First-principles data

crystal, symmetry, case, functional, remark, calculated energy gap [eV], expt.
β-tin(II) telluride, -, -, r2SCAN0, "doubtful: the step to a band edge, which was taken from another method's bands, may not hold here", 0.0, "band gap = 0.18 eV (NaCl type, at L)"
rock-salt KBr, Fm-3m, at 6 GPa, PBE, -, 5.0, KBr (Fm-3m) at ambient pressure: band gap = 7.4 eV
B3 aluminum antimonide, -, "biaxial ε∥ = +4.5%, (001) plane", GW (G₀W₀@LDA), -, 0.9, unstrained AlSb (F-43m): band gap = 1.65 eV (indirect)
NiAs-type magnesium sulfide, -, -, PBEsol, -, 3.3, -
Al2PSb, R3m, -, HSE06, -, 1.1, -
α-beryllium sulfate, -, -, HSE03, -, 8.7, -
BaAgBi, "P6₃/mmc, hexagonal", -, B3PW91, -, 0.0, -
hexagonal close-packed zinc, -, "+2.4% equibiaxial strain in (0001), other strain components zero", r²SCAN, -, 0.0, "unstrained Zn (P63/mmc): band gap = 0 eV (a metal, no gap)"
2H-silicon carbide, -, "biaxial ε∥ = -1.5%, (101̄0) plane", GFN1-xTB (tight binding), -, 2.7, "unstrained SiC (2H, P63mc): band gap = 3.2 eV"
zinc-blende ZnS, -, -, HSE06, -, 3.5, "band gap = 3.54 eV (β, 300 K)"
fergusonite LaNbO4, C2/c, -, PBEsol, -, 3.6, "optical gap = 4.35 eV (from a fit that allows for excitons, at an unstated temperature, by diffuse reflectance, on a powder)"
TaMoN, "P3m1, trigonal", keeping the HfMoN lattice, r²SCAN, -, 0.0, -
In₂AlAs₃, "Imm2, orthorhombic", -, revTPSS, -, 0.6, -
anduoite (ruthenium diarsenide), -, "biaxial ε∥ = +2%, (001) plane", GW (G₀W₀@PBEsol), -, 0.7, "unstrained RuAs2 (Pnnm): band gap = 0.69 eV (powder, temperature-dependent resistivity)"
Au, Fm-3m, +1% biaxial strain in the (001) plane, PW91, -, 0.0, "unstrained Au (Fm-3m): band gap = 0 eV (a metal, no gap)"
B11 ZrAg, P4/nmm, -, PBEsol, -, 0.0, -
zinc-blende tin carbide, -, -, LDA, -, 0.8, -
TiRh3, Pm-3m, -, WC, -, 0.0, "band gap = 0 eV (a metal, no gap)"
beta-cristobalite-type germania, "I4̄2d, tetragonal", -, PBE, -, 3.9, "GeO2 (rutile, P42/mnm): band gap = 4.68 eV"
Mg₃ZnO₄, "Pm3̄m, cubic", "biaxial ε∥ = -2%, (001) plane", PBE0@PBE, -, 5.0, -
copper scandium oxide, "R3̄m, rhombohedral", -, PBEsol, -, 1.0, "CuScO2 (3-layer polytype, R-3m): optical gap = 3.88 eV (powder, UV-vis absorption spectra)"
α-quartz silica, "P3₁21, trigonal", -, HSE06@PBE, -, 7.7, "band gap = 9.0 eV (quartz, approximate)"
IrO2, P42/mnm, at 12 GPa, r²SCAN, -, 0.0, "IrO2 (rutile, P42/mnm) at ambient pressure: band gap = 0 eV (metallic, no gap)"
zinc-blende BP, F-43m, +1.5% uniaxial strain along [111], HSE06@PBE, -, 1.9, unstrained BP (F-43m): band gap = 2.0 eV (298 K)